| Compound | Symmetry | Case | Method | Result | experiment |
|---|---|---|---|---|---|
| GaIn2Cu3Se6 | P-4m2, tetragonal | (001)-plane biaxial strain: +1%, cell clamped out of plane | revPBE+D3(BJ) | strain energy per atom 1.441 meV per atom; half-trace of the in-plane stress tensor (compression negative) 1.321 GPa | - |
| wurtzite LiBr | P6_3mc, hexagonal | ε_[1-100] = -1.5%, uniaxial | PBEsol | cell volume per atom 24.4 Å3/atom | unstrained LiBr (Fm-3m): volume 20.81 Å³/atom (diffraction) |